| compound | space group | system | method | calculated band gap Eg [eV] | measured |
|---|---|---|---|---|---|
| Hg2PbP2 | P-4m2 | - | LDA | 0.00 | - |
| TaMoRuCo | Pmmm | - | PBEsol | 0.00 | - |
| In2ScYN4 | I4/mmm, tetragonal | +3% shear strain between [001] and [100] | PBE | 0.00 | - |
| BiMnSr2O6 | Fm-3m, cubic | - | LDA | 0.00 | - |
| GeBi2Sb2Te7 | P3m1, trigonal | +1.5% biaxial strain in the (0001) plane | rev-vdW-DF2 | 0.19 | - |
| GaSc4N5 | R-3m, rhombohedral | - | SCAN | 0.77 | - |
| Bi2NaRbO4 | C2, monoclinic | - | PBE | 2.11 | - |
| cuprostibite (dicopper antimonide) | - | -1% uniaxial strain along [110] | r2SCAN | 0.00 | unstrained Cu2Sb (P4/nmm): band gap = 0 eV (a metal, no gap) |